Simulation summary

rhombohedral LaH2Br (space group R-3m) was studied in PBEsol+D3(BJ), where its harmonic mean of the directional hole effective masses equals 0.413 m0, its G_VRH equals 27.61 GPa, its Hill-averaged Young's modulus equals 68.44 GPa, its single-crystal elastic constant C11 equals 116.6 GPa and its single-crystal elastic constant C12 equals 33.57 GPa.

Within PBE0-1/3, monoclinic silver tetrachloroaurate (space group C2/m) is found to have a computed band gap of 3.04 eV.

rhombohedral lead titanium oxide (space group R3m) (on the lattice of PbHfO3) was studied in DSH, where its median energy of optical excitations equals 8.037 eV.

Within DFT (r2SCAN), NiWO4 (space group P2/c) (at 8 GPa) is found to have a harmonic mean of the directional hole effective masses of 1.595 m0 and a max. atomic spin moment ms of 1.642 μ_B. As measured, NiWO4 (P2/c) has an ordered moment of 2.25 μB (for Ni, by neutron diffraction, on a single crystal).

monoclinic Bi2SnAgTe4 (space group P2/m) (at 2 GPa) was studied in DFT (r2SCAN), where its cell volume per atom equals 30.1 Å³/atom.

Within r²SCAN+rVV10, rhombohedral W8SiC3 (space group R-3m) is found to have a cell volume per atom of 13.2 Å³/atom.

Within DFT (r2SCAN), trigonal ordered Cd0.375Hg0.25Zn0.375S (space group P3m1) (-1.5% uniaxial strain along [0001], other dimensions held) is found to have a harmonic mean of the directional hole effective masses of 0.389 m0, an E(ε) − E(0) of 2.203 meV/atom and a uniaxial stress (+ tensile, − compressive) of -1.816 GPa.

CsNa2As (space group R-3m) was studied in MACE-MPA-0 (machine-learned potential), where its min. optical phonon freq. at Γ (imag. as negative) equals 20.05 cm-1.

Within DFT-PBEsol, Zr2VAl3 (space group R-3m) (spins alternating (10-11) planes) is found to have a density ρ of 5.041 g/cc and an average nearest-neighbour interatomic distance of 2.768 angstrom.

tetragonal Ir3MoTa4 (space group I4/mmm) was studied in hybrid DFT (HSE06), where its DOS within ~0.2 eV of EF equals 0.661 states/eV per atom.

Within DFT (r2SCAN), monoclinic Ni3PdZr3P4 (space group Pm) (on the lattice of Zr3PdNi3As4) is found to have a DOS within ~0.4 eV of EF of 0.340 states/eV per atom.

orthorhombic V3GeN (space group Cmcm) (+2.4% biaxial strain in the (001) plane) was studied in DFT (r2SCAN), where its first-shell V bond distance (max.) equals 2.039 angstrom and its strain component in the direction normal to (001) equals -1.948 %.

Sc2SeO5 (space group Aem2) was studied in r²SCANh, where its computed smallest valence-to-conduction band gap at the same k-point equals 4.805 eV.

triclinic Al2Cu2ZnS6 (space group P1) was studied in DFT (r2SCAN), where its DOS within ~0.4 eV of EF equals 0.485 states/eV per atom.

Within vdW-DF2, cubic ReMgPb2O6 (space group Fm-3m) is found to have a computed band gap of 0.00 eV.

ScVTa2O8 (space group P2) (-1.5% biaxial strain in the (001) plane) was studied in DFT (r2SCAN), where its net magnetic moment μ equals 0.17 μB per atom.

orthorhombic CuFe2Ca2 (space group Immm) was studied in DFT-PBEsol (remark: not the ground state), where its polycrystalline longitudinal elastic wave velocity vl equals 4.630 km/s, its polycrystalline transverse sound velocity equals 2.678 km/s and its Debye characteristic temperature from elastic data equals 330.9 K.

Ti3Ag3Co2 (space group R-3m) was studied in DFT (r2SCAN) (remark: doubtful: a missing or small moment may come from starting with too little spin, or none), where its DOS within ~0.2 eV of EF equals 1.071 states/eV per atom.

tetragonal Nb2WTaSi4Sb4 (space group I4mm) was studied in hybrid DFT (HSE06), where its DOS within ~0.4 eV of EF equals 0.210 states/eV per atom.

tetragonal CrTa7 (space group I4/mmm) (on the lattice of V7Cr) was studied in r²SCAN+rVV10, where its DOS within ~0.2 eV of EF equals 0.822 states/eV per atom.

tetragonal NiCu4Pt2Rh (space group I4/mmm) (-1.5% biaxial strain in the (001) plane) was studied in DFT (LDA), where its computed band gap equals 0.00 eV.

wurtzite boron phosphide (+6.75% shear strain between [1-100] and [11-20]) was studied in PET-OMat-S (machine-learned potential), where its E(ε) − E(0) equals 26.42 meV/atom and its shear stress component equals 10.60 GPa.

triclinic ZrCaSiGeO7 (space group P1) was studied in DD-PBE0, where its computed band gap equals 7.56 eV.

tetragonal Co4Cr (space group I4/m) was studied in MEAM (force field), where its single-crystal elastic constant C44 equals 75.54 GPa, its isotropic Poisson ratio (VRH) equals 0.348, its polycrystalline longitudinal elastic wave velocity vl equals 5.706 km/s, its polycrystalline transverse sound velocity equals 2.752 km/s and its Debye characteristic temperature from elastic data equals 412.6 K.

Within GFN1-xTB (tight binding), rhombohedral Sn8Si7C (space group R3m) (at 1 GPa) is found to have a cell volume per atom of 24.8 Å³/atom.

Within hybrid DFT (HSE06), monoclinic Zn2Pb4N2AsP (space group Pm) is found to have a computed smallest valence-to-conduction band gap at the same k-point of 0.646 eV.

orthorhombic Sn2GaIn2Mg (space group Ibam) was studied in DFT (r2SCAN), where its formation energy from the elements equals 0.01 eV atom⁻¹.

Within hybrid DFT (HSE06), orthorhombic VTaRu2O8 (space group Imm2) (-1.2% biaxial strain in the (010) plane) is found to have a computed band gap of 0.00 eV.

monoclinic C10H9BrClNO2 (space group P21) (at 4 GPa) was studied in rVV10, where its computed smallest valence-to-conduction band gap at the same k-point equals 3.532 eV.

monoclinic C6Cl2N2S4 (space group P21/c) (at 6 GPa) was studied in r²SCAN+D3(BJ), where its unit-cell parameter a equals 3.431 angstrom, its b equals 7.417 angstrom, its unit-cell parameter c equals 15.11 angstrom, its density ρ equals 2.619 g/cc, its average nearest-neighbour interatomic distance equals 1.484 angstrom and its shortest S–neighbor distance in the first coordination shell equals 1.625 angstrom. In experiments on C6Cl2N2S4 (P21/c), a = 3.85, b = 7.958, c = 15.528 Å (293 K, X-ray diffraction, on the paper's own axes).

monoclinic ordered Hf0.25Zr1.75BN (space group Cm) was studied in TPSS (remark: doubtful: it includes the strain energy of another functional's geometry), where its formation energy from the elements equals -1.33 eV atom⁻¹.

Within rMS-RPBEl, rhombohedral zinc metastannate (space group R32) is found to have a cell volume per atom of 11.8 Å³/atom.